MS2 run on TaTiGeSi₃ (C2, no. 5) finished: theoretical electronic band gap = 0.00 eV
DFT (PBEsol) run on Sc₃GaZn₂O₈ (Cm, no. 8), same cell size and shape as Zn₂GaAl₃O₈ finished: electron effective mass = 0.44 m₀
DFT (PBE) run on MnCoNi6 (P4/mmm), +1.6% biaxial strain in the (001) plane finished: D(E) averaged from about 0.2 eV below to about 0.2 eV above EF = 1.162 states/eV per atom, spin polarization near EF = -62.47 %, largest on-site spin moment = 3.206 μB
PBE+D3(BJ) run on WReS4 (P-6m2) finished: ΔEf = -0.65 eV atom⁻¹
DFT (PBE) run on AlIn₄P₅ (R3m, no. 160) finished: theoretical direct gap Eg,dir = 0.779 eV; vs observed: Al0.2In0.8P (P63mc): band gap 1.8 eV (nanostructure, 300 K, broad cathodoluminescence peak assigned to the shell)
DFT (PBE) run on Zr₄HfO₁₀ (R-3m, no. 166) finished: electron effective mass = 0.87 m₀
SevenNet-0 (machine-learned potential) run on WVN2 (P-3m1) (remark: without LO-TO splitting) finished: maximum zone-center phonon frequency (no LO-TO splitting) = 603 cm⁻¹
DFT (r2SCAN) run on TiZrZn₂O₆ (C2/m, no. 12), ε_biax = +2% in the (001) plane finished: electron effective mass = 1.30 m₀
DFT (PBEsol) run on ZrHfSrBaO₆ (Pmmm, no. 47), uniaxial [001] strain of -0.5% finished: electron effective mass = 0.48 m₀
MACE-MPA-0 (machine-learned potential) run on Co₃HfSi₄ (Pm, no. 6) finished: ΔEf = -0.48 eV atom⁻¹
DFT (PBEsol) run on Ti₂ZrHfO₈ (C222, no. 21), uniaxial [001] strain of +2.4% finished: atomic volume = 12.7 A^3/atom
MACE-MPA-0 (machine-learned potential) run on Ni₂IrFe (Pmm2, no. 25), uniaxial [010] strain of +1.5% finished: atomic volume = 12.3 A^3/atom
DFT (PBEsol) run on PbBe4SSe4 (Imm2) finished: ΔEf = -0.65 eV atom⁻¹
AM05 run on rutile GeO2 (P42/mnm), +1% biaxial strain in the (001) plane finished: atomic volume = 9.8 A^3/atom; vs observed: unstrained GeO2 (P42/mnm): volume 9.26 Å³/atom (diffraction)
DFT (PBEsol) run on Ni₂GeSi (Pmm2, no. 25), ε_biax = -1% in the (001) plane finished: lattice parameter a = 3.129 Å, b-axis lattice constant = 3.181 Å, lattice constant c = 4.785 Å, ρ = 7.604 g/cc, average nearest-neighbor distance = 2.354 Å, shortest center-to-vertex distance in the Ni coordination polyhedron = 2.322 Å
DFT (PBEsol) run on Zn₃HgTe₄ (P3m1, no. 156) finished: theoretical direct gap Eg,dir = 0.438 eV
DFT (PBEsol) run on Sn₆Mn₆Mg (P6/mmm, no. 191), ISPIN = 1 (remark: doubtful) finished: D(E) averaged from about 0.4 eV below to about 0.4 eV above EF = 1.586 states/eV per atom
HSE06@PBE run on ZnMg₃S₄ (P-6m2, no. 187) finished: theoretical electronic band gap = 2.67 eV
PBE+D3(BJ) run on SnHfSSe₃ (P3m1, no. 156), ε_biax = +2% in the (0001) plane finished: theoretical direct gap Eg,dir = 1.103 eV
DFT (PBEsol) run on Ba2BiTaO6 (R-3), -2% biaxial strain in the (0001) plane finished: electron effective mass = 0.47 m₀
HSE06@PBE run on CO₂ (P6₂22, no. 180) finished: theoretical direct gap Eg,dir = 8.581 eV
DFT (PBEsol) run on Mo₂CrTaN₄ (P-6m2, no. 187) finished: atomic volume = 9.6 A^3/atom
r²SCAN+SOC run on ZnCdTe₂ (P-4m2, no. 115) (remark: doubtful: it includes the strain energy of another functional's geometry) finished: ΔEf = -0.54 eV atom⁻¹
DFT (PBEsol) run on anatase HfO₂ (I4₁/amd, no. 141) (remark: without LO-TO splitting) finished: maximum zone-center phonon frequency (no LO-TO splitting) = 659 cm⁻¹; vs observed: HfO2 (P21/c): highest zone-centre phonon 773 cm⁻¹ (Raman scattering)
DFT (PBEsol) run on Sn2GeSiO8 (Cmmm) (remark: doubtful: the differences between the cells may be largely numerical noise or rounding) finished: orientationally averaged effective hole mass (harmonic average) = 1.360 m₀
optB86b-vdW run on WSeTe (P-6m2, no. 187) (remark: doubtful: it includes the strain energy of another functional's geometry) finished: energy difference ΔE with respect to the P63mc ordered configuration = 4.421 meV/atom
DFT (PBEsol) run on Al₆Cu₃IrRu₄ (Amm2, no. 38), applied [001]–[010] shear of +3% finished: D(E) averaged from about 0.4 eV below to about 0.4 eV above EF = 0.500 states/eV per atom, strain energy per atom = 2.083 meV/atom, tangential stress = 1.685 GPa
PET-MAD-S 1.6 (machine-learned potential) run on Al₅V₂ (P4/mbm, no. 127), +1% (001) biaxial strain, out-of-plane dimension fixed finished: strain energy per atom = 2.812 meV/atom, average in-plane stress (tensile positive) = 2.853 GPa
DFT (PBE) run on Hg5STe4 (I4/mmm) finished: ΔEf = 0.01 eV atom⁻¹
DFT (r2SCAN) run on zinc-blende HgTe finished: atomic volume = 35.6 A^3/atom; vs observed: volume 33.50 Å³/atom (diffraction)
PET-OMat-S (machine-learned potential) run on Al₂Co (I4/mmm, no. 139) finished: atomic volume = 12.9 A^3/atom
MACE-MPA-0 (machine-learned potential) run on chalcopyrite GaCuSe₂, ε_biax = +1% in the (001) plane finished: atomic volume = 22.9 A^3/atom; vs observed: unstrained GaCuSe2 (I-42d): volume 21.76 Å³/atom (293 K, diffraction)